Computed values

According to HSE06@PBE, the (100) surface of NaLiGa2Te4 in I-4 (6.8 Å film) has a computed band gap of 2.07 eV.

At the PBE+D3(BJ) level, BiSb3Se3Te3 in Cm shows a computed band gap of 0.22 eV.

At the DFT-PBE level, the (010) surface of Sn2Ge2C in Cm (5.9 Å film) shows a computed band gap of 0.39 eV.

At the HSE03 level, In3Al3Ga2As8 in Pm shows a computed band gap of 1.45 eV.

According to DFT-PBEsol, a 2D sheet of SnBaPCl has a computed band gap of 1.18 eV.

In experiments on NaInO2 (R-3m), the band gap is 3.9 eV (powder). According to DFT-HSE06, NaInO2 in R-3m has a computed band gap of 3.55 eV.

According to DFT-PBEsol, ZrHfSr2O6 in P4/mmm has a computed band gap of 3.46 eV.

At the DFT-PBE level, a 2D sheet of GaInSe2 shows a computed band gap of 1.41 eV.

When NbLiO3 (R3c) is measured, the band gap is 4.0 eV (approximate). According to HSE06@PBE, ferroelectric NbLiO3 has a computed band gap of 5.46 eV.

At the HSE06@PBE level, Ba4Ge2Se4TeS3 in Pm shows a computed band gap of 2.36 eV.

According to PBE+D3(BJ), a sheet of Cd2In2O5 in P-3m1 (1 layer) has a computed band gap of 0.91 eV.

At the DFT-HSE06 level, Ge3Si5 in Amm2 shows a computed band gap of 0.97 eV.

At the DFT-PBE level, K2BiSbO6 in P4/mmm shows a computed band gap of 0.00 eV.

According to DFT-HSE06, NbTaNa2O6 in P4/mmm has a computed band gap of 3.24 eV.

According to HSE06@PBE, the Ge3STe2 (010) surface in Cm (film thickness 8.1 Å) has a computed band gap of 1.14 eV.

Measurements on bulk SiO2 (quartz, P3121) find a band gap of 9.0 eV (approximate). At the DFT-r2SCAN level, the SiO2 (010) surface in Pna2_1 (film thickness 10.6 Å) shows a computed band gap of 4.34 eV.

When bulk Al2S3 (P61) is measured, the band gap is 4.1 eV. According to DFT (LDA), the Al2S3 (10-10) surface in R-3c (film thickness 7.0 Å) has a computed band gap of 2.05 eV.

At the HSE06@PBE level, a sheet of InGaSSe in Cm (2 layers) shows a computed band gap of 2.04 eV.

At the DFT-HSE06 level, SnHfS4 in Imma shows a computed band gap of 1.22 eV.

Measurements on bulk AlNi3 (Cu3Au type, Pm-3m) find a band gap of 0 eV (a metal, no gap). At the DFT-r2SCAN level, the gamma′-AlNi3 (111) surface (film thickness 8.1 Å) shows a computed band gap of 0.00 eV.

Experimentally, HfCs2Cl6 (Fm-3m) has an optical gap of 5.6 eV (powder, photoluminescence excitation maximum of the intrinsic 375 nm emission). According to DFT-PBE, HfCs2Cl6 in Fm-3m has a computed band gap of 4.19 eV.

At the HSE03 level, the ZrHfO4 (001) surface in P2_1/c (film thickness 8.0 Å) shows a computed band gap of 4.60 eV.

According to DFT-HSE06, a 2D sheet of Bi2Sb2SeTe5 in Cm (2-layer-thick film) has a computed band gap of 0.63 eV.

At the GW (G0W0@PBEsol) level, scotlandite (PbSO3) shows a computed band gap of 4.61 eV.